With r2SCAN meta-GGA, we obtain for the Mo₂CoNi(100) surface (I4/mmm) (7.4 Å slab) a calculated VBM–CBM gap of 0.00 eV.
Calculations on the (10-10) surface of Y3NiAl3Ge2 (P-62m) (11.9 Å film) with vdW-DF yield a calculated VBM–CBM gap of 0.00 eV.
Calculations on Be₈HfZr₃ (Fmmm) with OFR2 yield a calculated VBM–CBM gap of 0.00 eV.
With HSE06 hybrid DFT, we obtain for a two-dimensional (2D) nanosheet of tin monoxide (Pca2₁) (layer count 2) a calculated VBM–CBM gap of 2.90 eV. As measured, SnO (P4/nmm) has an optical gap of 4.2 eV (nanostructure, 1 layer, electron energy-loss onset).
Calculations on Ge₂CSn₃Si₂ (Cm) with HSE06 hybrid DFT yield a calculated VBM–CBM gap of 0.37 eV.
With GW (G0W0@HSE06), we obtain for Sn3Ge5Se8 (Cm) a calculated VBM–CBM gap of 1.32 eV.
Calculations on Ti₈Ta₆Al (R3̄) with HISS yield a calculated VBM–CBM gap of 0.00 eV.
With HSE06 hybrid DFT, we obtain for the La₅Ag₄Cu(101) surface (P4/mmm) (3.6 Å slab) a calculated VBM–CBM gap of 0.00 eV.
With HSE06 hybrid DFT, we obtain for BaAl₂B₂O₇ (R32) a calculated VBM–CBM gap of 6.39 eV. Experiment gives it an optical gap of 6.19 eV.
Calculations on the Rb₅H₃Cl₂(010) surface (C2/m) (8.7 Å slab) with HSE12s (remark: doubtful: the cells may differ in a second way, such as a distortion that only some of them made, so their differences needn't come from the stated change) yield a calculated VBM–CBM gap of 3.51 eV.
With mBEEF, we obtain for CsRb3Pd2H8 (P-4) a calculated VBM–CBM gap of 3.32 eV.
With sX-LDA, we obtain for a (10-11) film of AlB2 (about 10 Å thick, with In for the outermost Al) a calculated VBM–CBM gap of 0.00 eV.